Simulation summary

In experiments on NaFeO2 (Pna21), the volume is 13.60 Å³/atom (diffraction).
Q: What does revPBE+D3 give for β-sodium ferrite?
A: The atomic volume is 13.6 Å^3/atom.

Task: estimate the rVV10 result for chalcopyrite FeAgSe2.
Answer: atomic volume 24.4 Å^3/atom

When Cu4O3 (I41/amd) is measured, the volume is 12.09 Å³/atom (diffraction).
Q: What does vdW-DF-cx give for Cu4O3 (#141)?
A: The atomic volume is 11.9 Å^3/atom.

In experiments on Ca2N (R-3m), the volume is 24.02 Å³/atom (298 K, diffraction).
Task: estimate the SCAN result for Ca2N (dicalcium nitride) (#166).
Answer: atomic volume 23.7 Å^3/atom